{"compound": "monoclinic CuFI2V", "space_group": "P2/m", "method": "LDA", "remark": "doubtful: it includes the strain energy of another functional's geometry", "heat of formation [eV atom⁻¹]": -0.81}
{"compound": "InAlP2", "space_group": "P3m1", "method": "PBE", "heat of formation [eV atom⁻¹]": -0.41}
{"compound": "trigonal ordered W0.25Mo0.75S0.25Se1.75", "space_group": "P3m1", "method": "PET-MAD-S 1.6 (machine-learned potential)", "remark": "doubtful: it includes the strain energy of another functional's geometry", "heat of formation [eV atom⁻¹]": -0.72}
{"compound": "hexagonal titanium niobium aluminum carbide (TiNbAlC)", "space_group": "P-6m2", "method": "r²SCAN", "remark": "doubtful: it includes the strain energy of another functional's geometry", "heat of formation [eV atom⁻¹]": -0.75}
{"compound": "tetragonal ordered KTa0.5Nb0.5O3", "space_group": "P4/mmm", "method": "r²SCAN", "heat of formation [eV atom⁻¹]": -2.85}
{"compound": "LuScZr2O7", "space_group": "Imma", "method": "PBEsol", "heat of formation [eV atom⁻¹]": -3.39}
{"compound": "cubic strontium indium tantalum oxide (Sr2InTaO6)", "space_group": "Fm-3m", "method": "PBEsol", "heat of formation [eV atom⁻¹]": -2.71}
{"compound": "tetragonal cadmium hafnium tin oxide (Cd2HfSnO6)", "space_group": "P4/mmm", "method": "MACE-MPA-0 (machine-learned potential)", "heat of formation [eV atom⁻¹]": -1.85}
{"compound": "trigonal ordered WS0.75Se1.25", "space_group": "P3m1", "system": "P3m1 configuration, 10% heteroatomic pairs", "method": "LDA", "remark": "doubtful: it includes the strain energy of another functional's geometry", "heat of formation [eV atom⁻¹]": -0.76}
{"compound": "delta-CsPbI3", "space_group": "Pnma", "method": "PET-MAD-S 1.6 (machine-learned potential)", "heat of formation [eV atom⁻¹]": -1.36, "observed": "formation enthalpy = -538.9 kJ/mol (solution calorimetry in DMSO)"}
{"compound": "orthorhombic lutetium nickel arsenide (LuNiAs)", "space_group": "Cmcm", "method": "PBE", "heat of formation [eV atom⁻¹]": -1.00}
{"compound": "PdAuSn8", "space_group": "C222", "method": "LAK", "heat of formation [eV atom⁻¹]": 0.10}